Computed values

compound	space group	theory	atomic volume [Å³ per atom]	experiment
C$_{2}$H$_{6}$Cd	P2$_{1}$/c	HSE06+D3	10.9	volume 11.16 Å³/atom (150 K, diffraction)
half-Heusler LiInSn	-	optB88-vdW	26.9	volume 24.80 Å³/atom (diffraction)